Computed values

When a freestanding sheet of gold monobromide (AuBr) is calculated with HSE06@PBE, the VBM depth below vacuum is 5.7 eV.
When monoclinic Ni3Sn4 [C2/m, No. 12] is calculated with LDA, the average volume per atom is 17 Å³ per atom. As measured, it has a volume of 17.86 Å³/atom (diffraction).
When the (010) face of monoclinic Al3As3GaIn2P3 [Cm, No. 8] (12.1 Å film) is calculated with WC (remark: doubtful: it includes the strain energy of another functional's geometry), the surface energy is 0.8 J m-2.
We ran GGA-PBEsol on the (11-20) face of rhombohedral scandium aluminate (ScAlO3) [R3c, No. 161] (10.2 Å film) and found that its VBM depth below vacuum is 6.7 eV.